Simulation summary

high-temperature BaGeO₃; DFT-LDA (remark: doubtful: it includes the strain energy of another functional's geometry); formation energy per atom: -2.57 eV per atom
GaAl4N2P3 [I-4m2], -2.4% biaxial strain in the (001) plane; DFT (PBEsol) (remark: without LO-TO splitting); maximum zone-center phonon frequency (no LO-TO splitting): 597 cm⁻¹
KHS [P1]; DFT (PBEsol); maximum phonon frequency at Γ (simulation cell): 3986 cm⁻¹
Nb5In [P4/mmm], +1.2% biaxial strain in the (001) plane; PET-OMat-S (machine-learned potential); lowest optical-branch frequency at the BZ center (negative for an imaginary mode): 65.86 cm⁻¹
Mg3Hg2SSe4 [R3m]; BEEF-vdW; formation energy per atom: -0.83 eV per atom
ScTaO₄ [I4̄m2]; SCAN; conduction-band effective mass: 0.52 m0
TiSiC₂ [P4̄m2]; r2SCAN meta-GGA; formation energy per atom: -0.19 eV per atom
NaNCO [R3m], at 10 gigapascals; PET-MAD-S 1.6 (machine-learned potential); cell volume per atom: 11.1 Å³ per atom [lab value: NaNCO (R3m) at ambient pressure: volume 13.93 Å³/atom (diffraction)]